{"compound": "Cd2Na5As3", "space_group": "No. 139", "method": "HSE06", "computed E_gap [eV]": 0.59}
{"compound": "LiPd2FeO4", "space_group": "C2/m", "method": "LDA", "computed E_gap [eV]": 0.00}
{"compound": "SnInAu4", "space_group": "No. 5", "system": "+1.6% (001) biaxial strain, out-of-plane dimension fixed", "method": "PBE", "computed E_gap [eV]": 0.00}
{"compound": "NbTaAs2", "space_group": "No. 6", "method": "r²SCAN", "computed E_gap [eV]": 0.00}
{"compound": "PbSb2O6-type CaSb2O6", "space_group": "P-31m", "method": "revPBE", "computed E_gap [eV]": 2.80, "experiment": "band gap 5.0 eV (powder, optical)"}
{"compound": "InYN2", "space_group": "No. 141", "method": "PBE", "computed E_gap [eV]": 1.13}
{"compound": "Rh5PtB6", "space_group": "R32", "system": "-0.5% biaxial strain in the (0001) plane", "method": "r²SCAN", "computed E_gap [eV]": 0.00}
{"compound": "WCo", "space_group": "R-3m", "method": "r²SCAN", "computed E_gap [eV]": 0.00}
{"compound": "As2Se3", "system": "sheet, -1.6% uniaxial strain along a shortest lattice vector", "method": "HSE06@PBE", "computed E_gap [eV]": 2.05}
{"compound": "cesium peroxide (CsO)", "space_group": "No. 71", "method": "PBEsol", "computed E_gap [eV]": 1.71}
{"compound": "SrCaCu2O4", "space_group": "P4/mmm", "system": "+0.5% biaxial strain in the (001) plane", "method": "PBE", "computed E_gap [eV]": 0.00}
{"compound": "TiSe2O6", "space_group": "P21/c", "method": "PBEsol", "computed E_gap [eV]": 2.44}
{"compound": "Hf2ZrTiO8", "space_group": "P-4m2", "system": "+1.6% biaxial strain in the (001) plane", "method": "PBE0", "computed E_gap [eV]": 4.40}
{"compound": "Ga3P2Sb", "space_group": "No. 119", "system": "-4.5% (110) biaxial strain", "method": "PBEsol", "computed E_gap [eV]": 0.17, "experiment": "Ga3P2Sb (alloy, F-43m): band gap 1.7 eV (film, spectroscopic ellipsometry)"}
{"compound": "octalithium plumbate (Li8PbO6)", "space_group": "No. 148", "system": "shear strain of +2.25% between the [1-100] and [0001] directions", "method": "HSE06@PBE", "computed E_gap [eV]": 4.06}
{"compound": "wurtzite indium(III) phosphide", "space_group": "No. 186", "method": "revPBE", "computed E_gap [eV]": 0.82, "experiment": "InP (P63mc): band gap 1.42 eV (nanostructure, 300 K, photoluminescence)"}
{"compound": "GaScN2", "space_group": "No. 156", "system": "at 3 gigapascals", "method": "HSE06", "computed E_gap [eV]": 3.25}
{"compound": "Zn3CdS4", "space_group": "No. 156", "method": "PBE", "computed E_gap [eV]": 1.64, "experiment": "Cd0.25Zn0.75S (alloy, P63mc): band gap 3.2 eV (film, optical absorption)"}
{"compound": "RuHfSr2O6", "space_group": "No. 87", "system": "same cell size and shape as Sr2TiRuO6", "method": "r²SCAN", "computed E_gap [eV]": 0.00}
{"compound": "lithium hexafluorotitanate (Li2TiF6)", "space_group": "No. 136", "system": "uniaxial [100] strain of -0.5%", "method": "B3LYP", "computed E_gap [eV]": 6.82}
{"compound": "WV", "space_group": "No. 65", "system": "+1% (001) biaxial strain", "method": "revPBE", "computed E_gap [eV]": 0.00}
{"compound": "SnHfSr2O6", "space_group": "No. 12", "system": "at 12 gigapascals", "method": "HSE06@PBE", "computed E_gap [eV]": 6.67}
{"compound": "NbCrS4", "space_group": "No. 187", "system": "-1.2% (0001) biaxial strain", "method": "r2SCAN+rVV10", "remark": "doubtful", "computed E_gap [eV]": 0.00}
{"compound": "trigonal selenium", "method": "HSE06", "computed E_gap [eV]": 1.11, "experiment": "band gap 1.8 eV (0 K)"}